First-principles data

Li2TaNbO6 [R-3, No. 148] by PW91 (remark: doubtful: it includes the strain energy of another functional's geometry) → formation enthalpy -2.7 eV per atom
CaBe2Ge2-type SrPt2As2 by GGA-PBEsol (remark: doubtful: it includes the strain energy of another functional's geometry) → formation enthalpy -0.8 eV per atom
Zn2HfSnO6 [R3] by GGA-PBEsol (remark: doubtful: it includes the strain energy of another functional's geometry) → formation enthalpy -2.2 eV per atom
CaZrPt4 [F-43m, No. 216] by GGA-PBEsol → formation enthalpy -0.8 eV per atom
CoRu [P3m1, No. 156] by LDA (remark: doubtful: it includes the strain energy of another functional's geometry) → formation enthalpy 0.2 eV per atom
CdVAsO6 [P-1, No. 2] by GGA-PBEsol → formation enthalpy -1.6 eV per atom
SnPb4SeTe4 [R3m, No. 160] by rev-vdW-DF2 → formation enthalpy -0.4 eV per atom
Fe4Pt [I4/mmm] by LDA (remark: doubtful: it includes the strain energy of another functional's geometry) → formation enthalpy 0.0 eV per atom
NiCoSi4 [R-3m, No. 166] by PET-OMat-S (machine-learned potential) → formation enthalpy -0.4 eV per atom
Zn2TiMnO6 [P4/mmm, No. 123] by GGA-PBE → formation enthalpy -1.5 eV per atom
Pd6SiGe2 [P-6, No. 174] by GGA-PBE → formation enthalpy -0.6 eV per atom
AgInO2 [R-3m] by PBE+D3 (remark: doubtful: it includes the strain energy of another functional's geometry) → formation enthalpy -1.0 eV per atom
LuTaO4 [Pc, No. 7] by GGA-PBEsol (remark: doubtful: it includes the strain energy of another functional's geometry) → formation enthalpy -3.4 eV per atom
Tm2Fe17B3 [R-3m, No. 166] by GGA-PBE → formation enthalpy -0.1 eV per atom
Li2Ga [P-62m, No. 189] by rSCAN → formation enthalpy -0.2 eV per atom [experiment: Li2Ga (Cmcm): formation enthalpy -73.8 kJ/mol (by direct reaction calorimetry)]
Sn2ZnO3 [P4/nmm, No. 129] by GGA-PBEsol (remark: doubtful: it includes the strain energy of another functional's geometry) → formation enthalpy -1.2 eV per atom
SbTaBi2I2 [P-6m2, No. 187] by PBE+D3(BJ) → formation enthalpy 0.1 eV per atom
HfTiSiGe [Pmm2, No. 25] by MACE-MPA-0 (machine-learned potential) (remark: doubtful) → formation enthalpy -0.5 eV per atom
TaWAs2Cl2 [P-6m2, No. 187] by r2SCAN+D3(BJ) → formation enthalpy -0.1 eV per atom
ZnSnO3 [R32, No. 155] by GGA-PBE → formation enthalpy -1.5 eV per atom
ZrSi2 [Fddd, No. 70] by PET-OMat-S (machine-learned potential) → formation enthalpy -0.6 eV per atom [experiment: ZrSi2 (orthorhombic, Cmcm): formation enthalpy -159.4 kJ/mol, or -0.5507 eV/atom (298 K)]
MgCd2O3 [P3m1, No. 156] by RPBE (remark: doubtful: it includes the strain energy of another functional's geometry) → formation enthalpy -1.4 eV per atom
In2PAs [P3m1] by PBE+D3(BJ) → formation enthalpy -0.2 eV per atom
PbCdTe2 [R3m, No. 160] by rSCAN (remark: doubtful: it includes the strain energy of another functional's geometry) → formation enthalpy -0.4 eV per atom
Sr2RuNbO6 [I4/m] by LDA (remark: doubtful: it includes the strain energy of another functional's geometry) → formation enthalpy -2.8 eV per atom
Li3Hf2Ir3B [R3m] by LDA (remark: doubtful: it includes the strain energy of another functional's geometry) → formation enthalpy -0.4 eV per atom
AuAg2Pd2 [Aea2] by GGA-PBE (remark: doubtful: it includes the strain energy of another functional's geometry) → formation enthalpy 0.1 eV per atom
ZrVGe4 [F222, No. 22] by WC (remark: doubtful: it includes the strain energy of another functional's geometry) → formation enthalpy -0.4 eV per atom
Sn3STe2 [I4/mmm, No. 139] by PET-OMAD-S (machine-learned potential) → formation enthalpy -0.3 eV per atom
AgSb [P63/mmc, No. 194] by PET-OMat-S (machine-learned potential) → formation enthalpy 0.1 eV per atom
PbTiO2S [P4/mmm] by RPBE → formation enthalpy -1.7 eV per atom
YAl3B2N6 [Cm, No. 8] by PET-MAD-S 1.6 (machine-learned potential) → formation enthalpy -1.0 eV per atom